Simulation summary

3C-AlN(110), 18.5 Å thin film by HSE06@PBE -> computed direct band gap 4.278 eV [experiment: AlN (F-43m): smallest direct gap = 5.93 eV (film, spectroscopic ellipsometry)]
HfZrSe4 (space group I-4m2) by PET-OMat-S (machine-learned potential) -> E_form -1.19 eV per atom
monoclinic AgAlTe2 (space group No. 6), Cd on the Ag site (CdAg) (site 3 of 4), 25% Cd substitution by PW91 -> DOS within ~0.4 eV of EF 0.461 states/eV per atom
Ga2TeSe (space group P3m1), neutral Ga vacancy (site 5 of 8), 48-atom cell by rev-vdW-DF2 -> computed largest gap near EF 0.434 eV, computed highest occupied to lowest unoccupied eigenvalue gap 0.000 eV [experiment: GaTe0.5Se0.5 (alloy, monoclinic, C2/m): band gap = 1.8 eV (nanostructure, photoluminescence)]
NaInSe2 (space group R-3m), S substituting for Se, 1 in 14 by SevenNet-l3i5 (machine-learned potential) -> substitution energy -0.10 eV
monoclinic In3AsSb2 (space group No. 8) by r²SCAN -> computed highest occupied to lowest unoccupied eigenvalue gap 0.000 eV
L21 FeCo2Ge(110), 6.0 Å thin film by GGA-PBEsol -> nearest-neighbor distance averaged over all atoms 2.392 Å, slab thickness between the outermost nuclei 4.225 Å, closest atom–atom distance 2.345 Å
orthorhombic Ta2O5 (space group No. 65) by HSE06@PBE -> computed bandgap 3.98 eV [experiment: Ta2O5 (phase not stated): band gap = 4.0 eV (approximate)]